DFT results

* cubic MgEu [Pm-3m]: PBE (remark: doubtful) mean density of states in a window of roughly ±0.2 eV centred on EF 1.630 states/eV per atom, spin polarization near EF 56.67 %
* beta-molybdenum monoboride(001) surface, 10.7 Å film: PBEsol surface energy σ 3.81 J m⁻²
* TiTaSi2 [P-6m2], (010) surface, 4.4 Å film: r2SCAN work function φ 3.46 eV
* HfNbC2 [R-3m], (11-20) surface, 8.0 Å film: PBE surface energy σ 3.25 J m⁻²
* diamond-cubic germanium(001) surface [Fd-3m], 7.1 Å film, hydrogen-capped: PBEsol CBM depth below vacuum 3.46 eV
* K5Ba2Sb3 [I4/mmm]: PET-MAD-S 1.6 (machine-learned potential) cell volume per atom 44.3 Å3/atom
* quartz (silica) [P3_221], (0001) slab, 5.5 Å film: PBE+D3(BJ) ionisation energy 8.32 eV [experiment: SiO2 (amorphous): ionisation energy 9.4 eV]
* cubic GeC7 [P-43m], Ca_{Ge} defect, 1 in 8: LDA lattice parameter along the a axis 3.834 angstrom, average of the 4 shortest interatomic distances from the doping site 2.017 angstrom, change in average atomic volume 1.142 %
* rhombohedral antimony trisulfide (Sb2S3) [R-3m]: r²SCAN+D3(BJ) cell volume per atom 24.2 Å3/atom [experiment: Sb2S3 (Pnma): volume 24.25 Å³/atom (173 K, diffraction)]
* rhombohedral GaAl4As5(11-20) surface [R3m], 6.1 Å film: PBE ionisation energy 5.29 eV
* monoclinic W4SSe7 [Cm], nanosheet, 1 layer: HSE06@PBE calculated energy gap 2.05 eV
* monoclinic SnGeCSi5 [Cm]: LDA calculated energy gap 0.00 eV
* CaZrO3 [P3m1], Hf substituting for Zr, under +2% of biaxial strain in the (0001) plane (on the ordered crystal's own axes), 1 in 6: LDA lattice parameter along the a axis 3.596 angstrom, c lattice constant 5.459 angstrom, change in average atomic volume -0.147 %
* tetragonal Rb5Sr2Bi3(100) surface [I4/mmm], 5.9 Å film: PBEsol calculated energy gap 0.32 eV
* hexagonal HfSn2 [P6_222]: PBEsol mean density of states in a window of roughly ±0.2 eV centred on EF 0.414 states/eV per atom
* hexagonal SnSiC2(10-10) surface [P6_3mc], 14.5 Å film: PBE ⟨dNN⟩ 1.945 angstrom, film thickness measured between the outermost atomic centers 13.57 angstrom, shortest interatomic distance 1.739 angstrom
* GeSi2N4 [P21/m], (010) surface, 5.9 Å film: PBE+D3(BJ) CBM depth below vacuum 4.68 eV
* tetragonal Pb4SnS5(100) surface [I4/mmm], 8.5 Å film: LDA calculated energy gap 1.08 eV [experiment: bulk Pb0.8Sn0.2S (alloy, Pnma): band gap 1.22 eV (295 K, diffuse reflectance)]
* trigonal TaSi2C3 [P3m1]: r2SCAN mean density of states in a window of roughly ±0.4 eV centred on EF 0.189 states/eV per atom
* Cr5Te5S3 [Cm]: PBEsol magnetization M 1.08 μB/atom
* Sc2AlN3 [Immm], (001) surface, 18.5 Å film: LDA ionisation energy 3.71 eV
* trigonal RbLi2H3(11-20) surface [P-3m1], 8.3 Å film: PBE (remark: doubtful: the cells may differ in a second way, such as a distortion that only some of them made, so their differences needn't come from the stated change) CBM depth below vacuum 0.83 eV
* Ga3P2As [I-4m2]: MS2 (remark: doubtful: it includes the strain energy of another functional's geometry) formation energy from the elements -0.38 eV/atom
* monoclinic zirconium triselenide (ZrSe3) [P2_1/m]: r2SCAN mean density of states in a window of roughly ±0.4 eV centred on EF 0.092 states/eV per atom